First-principles data

At the GFN1-xTB (tight binding) level, Al4As3P (Cm) shows a cell volume per atom of 22 Å^3/atom. According to MACE-MPA-0 (machine-learned potential), Zn3Ba3As2TeO14 (P321, No. 150) has a cell volume per atom of 16 Å^3/atom. According to DFT-PBEsol, TiSi (Cmmm) has a cell volume per atom of 14 Å^3/atom. According to vdW-DF, HfSi3O8 (C2, No. 5) has a cell volume per atom of 16 Å^3/atom. According to DFT-PBE, BiAu2InSb2 (R3m, No. 160) has a cell volume per atom of 27 Å^3/atom. At the EAM (force field) level, face-centered cubic Pd shows a cell volume per atom of 15 Å^3/atom. In the lab, it shows a volume of 14.71 Å³/atom (diffraction). At the DFT-PBEsol level, HfVO4 (Cmmm) shows a cell volume per atom of 11 Å^3/atom. According to SevenNet-l3i5+D3(BJ) (machine-learned potential), monoclinic InSe (C2/m) has a cell volume per atom of 26 Å^3/atom. According to DFT (r2SCAN), AlZnScO4 (R3m, No. 160) has a cell volume per atom of 11 Å^3/atom. According to PBEsol+D3(BJ), Ti2O3 (R-3c, No. 167) has a cell volume per atom of 10 Å^3/atom. Experimentally, it has a volume of 10.44 Å³/atom (diffraction). According to PBE+D3(BJ), SnPb2SiCl12 (C2, No. 5) has a cell volume per atom of 30 Å^3/atom. According to DFT (r2SCAN), cuprite-structure Ag2O has a cell volume per atom of 18 Å^3/atom. Experimentally, Ag2O (Pn-3m) has a volume of 17.50 Å³/atom (diffraction). At the PBE+U level, LiNbO3-type TiMgO3 (R3c, No. 161) shows a cell volume per atom of 11 Å^3/atom. Experiment gives TiMgO3 (R-3) a volume of 10.26 Å³/atom (diffraction). According to DFT-PBEsol, AlGaIn2Sb4 (I-42m, No. 121) has a cell volume per atom of 32 Å^3/atom. According to MACE-MPA-0 (machine-learned potential), In2Te2S (Cm) has a cell volume per atom of 34 Å^3/atom. At the MACE-MPA-0 (machine-learned potential) level, AgInMgSr (I4/mmm, No. 139) shows a cell volume per atom of 26 Å^3/atom.